Sc4GaSeS2 (No. 10) by HSE06 -> average DOS within approximately ±0.2 eV of the Fermi level 0.329 states/eV per atom
lead zinc tungstate (No. 87) by r2SCAN -> ΔH_f -1.8 eV atom⁻¹
krypton (No. 194) by LDA -> bulk modulus K 7 GPa [measured: Kr (solid, Fm-3m): bulk modulus = 3.45 GPa (0 K)]
SnSbTe3 (No. 148) by PBEsol+D3 (remark: doubtful: it includes the strain energy of another functional's geometry) -> ΔH_f -0.1 eV atom⁻¹
In2TiN3 (Cmmm) by PBEsol -> calculated band gap 0.0 eV
Heusler Co2MnGa by r²SCAN-L -> total magnetic moment per atom 1.0 μ_B/atom [measured: saturation moment per atom = 1.035 μB (5 K, magnetometry)]
RhSn2 intermetallic (No. 64), +2% biaxial strain in the (010) plane, other dimensions held by MACE-MPA-0 (machine-learned potential) -> strain energy per atom 10.27 meV/atom, average in-plane stress (σ_xx + σ_yy)/2 (tensile > 0) 3.721 GPa
Sc3AsS3 (P21/m) by r2SCAN (remark: without LO-TO splitting) -> highest Γ-point phonon frequency 382 cm^-1
Zn2SnGeP4 (No. 5), I-4 order by SevenNet-l3i5+D3(BJ) (machine-learned potential) -> cell volume per atom 21 A^3/atom
cadmium lead sulfide CdPb4S5 (No. 139), -1% uniaxial strain along [100] by evGW@r²SCAN -> calculated E_g (direct) 1.323 eV
bismuth cobaltite (No. 160) by MS-B86bl -> largest single-site spin moment (m_max) 0.001 μB [measured: BiCoO3 (tetragonal, P4mm): ordered moment = 2.93 μB (for Co, 300 K)]
yttrium gold tin sulfide YAuSnS3 (No. 63), +1.5% biaxial strain in the (001) plane by r2SCAN -> hole effective mass (harmonic mean over directions) 0.383 mₑ, strain energy per atom 2.690 meV/atom, average in-plane stress (σ_xx + σ_yy)/2 (tensile > 0) 1.204 GPa